Calculated properties

r²SCAN predicts that YSc3 (space group P63/mmc) has a volumetric mass density of 3.448 g/cm³, an average nearest-neighbour interatomic distance of 3.296 Å, a lattice parameter a of 6.846 Å, a unit-cell parameter c of 5.311 Å and an average nearest-neighbor distance at the 12-coordinate Sc site of 3.362 Å.
r²SCAN gives SnC<sub>7</sub> (space group P-43m, no. 215) a volumetric mass density of 5.206 g/cm³, an average nearest-neighbour interatomic distance of 1.714 Å, a lattice parameter a of 4.014 Å, a C–neighbour distance averaged over the 4 closest atoms of 1.718 Å and a Sn–neighbour distance averaged over the 4 closest atoms of 1.943 Å.
r²SCAN gives Hf2TiAl (space group P4/mmm) a volumetric mass density of 9.449 g/cm³, an average nearest-neighbour interatomic distance of 2.983 Å, a lattice parameter a of 4.265 Å, a unit-cell parameter c of 4.172 Å and an average nearest-neighbor distance at the 12-coordinate Ti site of 2.994 Å.
r²SCAN predicts that K<sub>3</sub>Mg<sub>2</sub>BiO<sub>6</sub> (space group C2/m, no. 12) has a volumetric mass density of 4.783 g/cm³, an average nearest-neighbour interatomic distance of 2.275 Å, a lattice parameter a of 5.563 Å, a b-axis length of 9.647 Å, a unit-cell parameter c of 6.366 Å and a conventional unit-cell parameter β of 106.8 deg.
r²SCAN gives CaSiSeO<sub>6</sub> (space group P312, no. 149) a volumetric mass density of 4.083 g/cm³, an average nearest-neighbour interatomic distance of 1.850 Å, a lattice parameter a of 4.734 Å, a unit-cell parameter c of 5.096 Å and an average nearest-neighbor distance at the 6-coordinate Si site of 1.783 Å.
r²SCAN gives WTi<sub>2</sub>VC<sub>4</sub> (space group Pmm2, no. 25) a volumetric mass density of 7.618 g/cm³, an average nearest-neighbour interatomic distance of 2.136 Å, a lattice parameter a of 2.954 Å, a b-axis length of 5.440 Å, a unit-cell parameter c of 5.135 Å and an average nearest-neighbor distance at the 6-coordinate Ti site of 2.219 Å.
r²SCAN predicts that ordered GeS<sub>0.2</sub>Se<sub>0.6</sub>Te<sub>0.2</sub> (space group I4mm, no. 107) has a volumetric mass density of 5.386 g/cm³, an average nearest-neighbour interatomic distance of 2.560 Å, a lattice parameter a of 4.022 Å, a unit-cell parameter c of 28.96 Å and an average nearest-neighbor distance at the 6-coordinate Ge site of 2.876 Å.
r²SCAN predicts that Li<sub>2</sub>AuCuTe<sub>2</sub> (space group P-6m2, no. 187) has a volumetric mass density of 6.548 g/cm³, an average nearest-neighbour interatomic distance of 2.810 Å, a lattice parameter a of 4.511 Å, a unit-cell parameter c of 7.621 Å and an average nearest-neighbor distance at the 12-coordinate Li site of 3.227 Å.
HSE gives K<sub>2</sub>FCl (space group R-3m, no. 166) a volumetric mass density of 2.191 g/cm³, an average nearest-neighbour interatomic distance of 2.863 Å, a lattice parameter a of 4.117 Å, a unit-cell parameter c of 20.55 Å and an average nearest-neighbor distance at the 6-coordinate K site of 2.937 Å.
r²SCAN predicts that CrVO4-type InPO<sub>4</sub> (space group Cmcm, no. 63) has a volumetric mass density of 4.776 g/cm³, an average nearest-neighbour interatomic distance of 1.626 Å, a lattice parameter a of 5.334 Å, a b-axis length of 8.029 Å, a unit-cell parameter c of 6.813 Å and an average nearest-neighbor distance at the 4-coordinate P site of 1.541 Å. Measurements on InPO4 (Cmcm) find a density of 4.9 g/cm³ (orthorhombic, 298 K) and a = 5.321, b = 8.01, c = 6.795 Å (powder, X-ray diffraction, on the paper's own axes).
r²SCAN gives AgCuZn<sub>4</sub> (space group C2/m, no. 12) a volumetric mass density of 8.559 g/cm³, an average nearest-neighbour interatomic distance of 2.643 Å, a lattice parameter a of 4.543 Å, a b-axis length of 8.401 Å, a unit-cell parameter c of 4.525 Å and a conventional unit-cell parameter β of 103.4 deg.
r²SCAN predicts that ScAgCuCd (space group F-43m, no. 216) has a volumetric mass density of 7.796 g/cm³, an average nearest-neighbour interatomic distance of 2.833 Å, a lattice parameter a of 6.543 Å and an average nearest-neighbor distance at the 8-coordinate Cd site of 2.833 Å.
r²SCAN gives Pt<sub>5</sub>InAs (space group P4/mmm, no. 123) a volumetric mass density of 16.84 g/cm³, an average nearest-neighbour interatomic distance of 2.614 Å, a lattice parameter a of 4.022 Å, a unit-cell parameter c of 7.101 Å and an average nearest-neighbor distance at the 8-coordinate As site of 2.523 Å. As measured, it has a = 3.998, c = 7.06 Å (powder XRD).
r²SCAN gives K<sub>2</sub>SrCdCl<sub>6</sub> (space group Fm-3m, no. 225) a volumetric mass density of 2.580 g/cm³, an average nearest-neighbour interatomic distance of 2.865 Å, a lattice parameter a of 10.81 Å and an average nearest-neighbor distance at the 12-coordinate K site of 3.824 Å.
r²SCAN predicts that Ca<sub>3</sub>MgSe<sub>4</sub> (space group Pm-3m, no. 221) has a volumetric mass density of 3.829 g/cm³, an average nearest-neighbour interatomic distance of 2.922 Å, a lattice parameter a of 5.845 Å, a Mg–neighbour distance averaged over the 6 closest atoms of 2.922 Å and a Ca–neighbour distance averaged over the 6 closest atoms of 2.922 Å.
r²SCAN predicts that A15 Cr<sub>3</sub>Si has a volumetric mass density of 6.800 g/cm³, an average nearest-neighbour interatomic distance of 2.306 Å, a lattice parameter a of 4.480 Å and an average nearest-neighbor distance at the 14-coordinate Cr site of 2.603 Å. Measurements on it find a density of 6430 kg/m³ (A15) and a = 4.555 Å (A15).